Calculated properties

When monoclinic GeC₃O₈ in C2, No. 5 is calculated with r²SCAN, the computed widest gap in the density of states around E_F is 4.968 eV and the computed gap between the highest occupied and lowest unoccupied levels is 4.968 eV.

We ran GFN1-xTB (tight binding) on hexagonal MoWS₄ in P-6m2, No. 187 (remark: doubtful: it relaxed to a cell whose proportions differ from the given one's by over 8%) and found that its computed widest gap in the density of states around E_F is 0.930 eV and its computed gap between the highest occupied and lowest unoccupied levels is 0.930 eV. When MoWS4 (alloy, P63/mmc) is measured, the band gap is 1.4 eV (photoluminescence at ambient conditions).

We ran HSE03 on Ag substituting for Sr in SrMgSe2 in R-3m (under -1.5% of biaxial strain in the (0001) plane ({111} on the underlying cubic axes), 1 in 7) and found that its computed widest gap in the density of states around E_F is 2.705 eV, its computed gap between the highest occupied and lowest unoccupied levels is 0.000 eV, its total spin moment m_s of the cell is 1 μB and its maximum atom-resolved spin moment is 0.063 μB.

When Ga2AlN3 in P3m1 is calculated with PBEsol, the computed widest gap in the density of states around E_F is 2.401 eV and the computed gap between the highest occupied and lowest unoccupied levels is 2.401 eV. In the lab, Ga2AlN3 (alloy, P63mc) shows a band gap of 4.09 eV (film, photoluminescence peak).

We ran HSE06@PBE on cubic stannic sulfide (SnS₂) in Fd-3m, No. 227 and found that its computed widest gap in the density of states around E_F is 1.971 eV and its computed gap between the highest occupied and lowest unoccupied levels is 1.971 eV. In experiments on SnS2 (P-3m1), the band gap is 2.22 eV (single crystal, n-type, grown by chlorine vapor transport).

When a neutral Al-site vacancy in monoclinic AlGaLi₂O₄ in C2/m, No. 12 (supercell of 32 atoms) is calculated with HSE06, the computed widest gap in the density of states around E_F is 5.064 eV, the computed gap between the highest occupied and lowest unoccupied levels is 0.000 eV, the total spin moment m_s of the cell is 3 μB and the maximum atom-resolved spin moment is 0.452 μB.

We ran HSE06 on a Bi-on-Sb substitution (site 1 of 2) in trigonal GST147 (on 1 of 16 sublattice sites) and found that its computed widest gap in the density of states around E_F is 0.532 eV and its computed gap between the highest occupied and lowest unoccupied levels is 0.532 eV. In the lab, GeSb4Te7 (amorphous) shows an optical gap of 0.5 eV (film, optical transmission).

When a neutral O vacancy in a sheet of H2CdO2 (35-atom cell) is calculated with r²SCAN, the computed widest gap in the density of states around E_F is 3.074 eV and the computed gap between the highest occupied and lowest unoccupied levels is 3.074 eV.